* Y2C3N6 [C2/m], Ge substituting for N (site 3 of 3), 1 in 18: HSE06 hybrid DFT theoretical largest spacing between adjacent energy levels near the Fermi level 1.601 eV, theoretical energy gap between occupied and unoccupied states 1.601 eV, net spin magnetic moment per cell 1 μ_B, maximum atom-resolved spin moment 0.088 μ_B
* Na4AgI5 [R-3m]: TM theoretical largest spacing between adjacent energy levels near the Fermi level 2.840 eV, theoretical energy gap between occupied and unoccupied states 2.840 eV
* beta-bismuth tantalate, Ga-for-Bi substitution (GaBi) (site 1 of 2), substitution level 1/4: PBE0 theoretical largest spacing between adjacent energy levels near the Fermi level 5.054 eV, theoretical energy gap between occupied and unoccupied states 5.054 eV [measured: undoped BiTaO4 (P-1): band gap 2.77 eV (powder, UV-visible diffuse reflectance)]
* Al3PAsSb [C222, #21], N-for-As substitution (NAs), x_N = 25%: PBEsol0 theoretical largest spacing between adjacent energy levels near the Fermi level 1.367 eV, theoretical energy gap between occupied and unoccupied states 1.367 eV